Calculated properties

1. Ca3Ti2SnO9 [Pm], using the Pb3Ti2SnO9 cell parameters: PBE0 theoretical direct band gap 5.358 eV
2. WMoSe4 [P-3m1], +3% (0001) biaxial strain: HSE06@PBE theoretical direct band gap 1.603 eV; vs measured: unstrained WMoSe4 (alloy, P63/mmc): smallest direct gap 1.6 eV (80 K, reflectance)